Calculated properties

Task: estimate the hybrid DFT (HSE06) result for GaLaSe2 in Pmc21, no. 26.
Answer: computed bandgap energy 1.0 eV

Q: What does r²SCAN+D3(BJ) give for a nanosheet of SnHf4Se9Te in Cm, no. 8 (2-layer-thick film)?
A: The energy of cleavage is 0.3 J m-2.

Task: estimate the r²SCAN+SOC result for the (1 1 0) CuHfSc surface in I4mm, no. 107 (8.9 Å slab) (remark: doubtful: it includes the strain energy of another functional's geometry).
Answer: surface energy γ 1.5 J m-2

Q: What does DFT (r2SCAN) give for a neutral Mo-site vacancy (site 2 of 4) in Mo4WTaP6 in P1, no. 1 (supercell size: 36 atoms)?
A: The density of states within about 0.4 eV of the Fermi energy is 0.368 states/eV per atom.

Q: What does DFT (r2SCAN) give for the (11-20) Cu5NiRu2 surface in P3m1, no. 156 (5.1 Å slab)?
A: The electron work function is 4.4 eV.

Task: estimate the MACE-MPA-0 (machine-learned potential) result for ScBa2O4 in I4/mmm, no. 139.
Answer: formation enthalpy -2.9 eV atom⁻¹

Task: estimate the DFT (LDA) result for gamma-iron disilicide.
Answer: V/N 13 Å³ per atom
Experiment gives FeSi2 (P4/mmm) a volume of 12.47 Å³/atom (diffraction).

Task: estimate the optPBE-vdW result for a Fe dopant on a Pt site in NiPtIrHf in Pmmm, no. 47 (1 in every 8 substituted).
Answer: density of states within about 0.4 eV of the Fermi energy 0.664 states/eV per atom, spin polarization ratio near the Fermi energy -14.13 %, M_tot per cell 4.992 Bohr magnetons and maximum site-projected spin moment 2.393 Bohr magnetons

Q: What does DFT (LDA) give for Zn5Au2Ir in Fmmm, no. 69?
A: The density of states within about 0.4 eV of the Fermi energy is 0.273 states/eV per atom.

Q: What does hybrid DFT (HSE06) give for neutral antisite vanadium on the Ge sublattice (site 1 of 2) in RuV12Ge3 in Pmmm, no. 47 (supercell size: 32 atoms)?
A: The density of states within about 0.4 eV of the Fermi energy is 0.647 states/eV per atom.

Q: What does DFT (r2SCAN) give for NiPtFe2 in R-3m, no. 166?
A: The V/N is 13 Å³ per atom.

Task: estimate the DFT (PBEsol) result for a P dopant on a C site (next to 6 Zr) in Zr3Hf3C2N4 in P3m1, no. 156 (1 in every 6 substituted).
Answer: density of states within about 0.4 eV of the Fermi energy 0.271 states/eV per atom

Q: What does DFT (PBEsol) give for the (10-10) MnBaP2Se8 surface in P-3, no. 147 (10.5 Å slab)?
A: The magnetic moment per atom is 0.2 Bohr magnetons per atom.

Task: estimate the DFT (r2SCAN) result for the (0001) surface of hexagonal TbH3O3 in P63/m (3.5 Å film).
Answer: maximum site-projected spin moment 5.886 Bohr magnetons

Task: estimate the HSE03+SOC result for CaMgLa2 in P4/mmm.
Answer: computed bandgap energy 0.0 eV

Task: estimate the DFT (PBEsol) result for Mg4Rb3CsP4 in I4mm, no. 107.
Answer: V/N 27 Å³ per atom